Calculated properties

With SevenNet-0 (machine-learned potential), we obtain for Ca2NBr in R-3m (ε_biax = +2.25% in the (0001) plane) a volume of 21.5 Å³ per atom. Calculations on Hf2CSi in Pmmn with DFT (PBE) yield a density of states within about 0.2 eV of the Fermi level of 0.258 states/eV per atom. With PET-OMat-S (machine-learned potential), we obtain for HgZnAl6 in P4/mmm (ε_biax = +2.4% in the (110) plane) an energy relative to the unstrained cell of 2.944 meV/atom and a mean in-plane stress, positive in tension of 1.181 GPa. Calculations on hexagonal diamond Si in P63/mmc (+1.2% uniaxial strain along [1-100]) with DFT (PBE) yield a volume of 20.7 Å³ per atom. Experiment gives unstrained Si (Fd-3m) a volume of 20.02 Å³/atom (300 K, diffraction). With DFT (PBE), we obtain for LiTi2Te4 in Fd-3m a net magnetic moment of 0.13 μB per atom. Calculations on gamma-GaSe with GW (G0W0 from PBE) yield a calculated smallest direct gap of 1.741 eV. As measured, GaSe (R3m) has a band gap of 2.0 eV. With DFT (r2SCAN), we obtain for Gd2SeTe in R-3m a net magnetic moment of 0.00 μB per atom. With PBE0@PBE, we obtain for K2Hg3Ge2S8 in C2 (applied [001]–[010] shear of +2.25%) a calculated smallest direct gap of 3.722 eV. With DFT (PBE), we obtain for Ba2BiSbO6 in R-3 (remark: doubtful: the cell is unstable against strain in DFT) a bulk modulus of 120 GPa. Calculations on Ni2AlAs in Pmc21 (-3% biaxial strain in (010), no Poisson relaxation) with DFT (PBE) yield a density of states within about 0.2 eV of the Fermi level of 0.352 states/eV per atom, an energy relative to the unstrained cell of 26.01 meV/atom and a mean in-plane stress, positive in tension of -10.95 GPa. With DFT (LDA), we obtain for Cd3ZnSe2Te2 in Cm (-1% uniaxial strain along [001]) a hole mass (harmonic mean over directions) of 0.124 m_e, an energy relative to the unstrained cell of 0.444 meV/atom and a uniaxial stress, positive in tension of -0.488 GPa. With PET-OMAD-S (machine-learned potential), we obtain for WMoGe2Si2 in C2/m (ε_biax = -0.75% in the (010) plane) a volume of 13.9 Å³ per atom.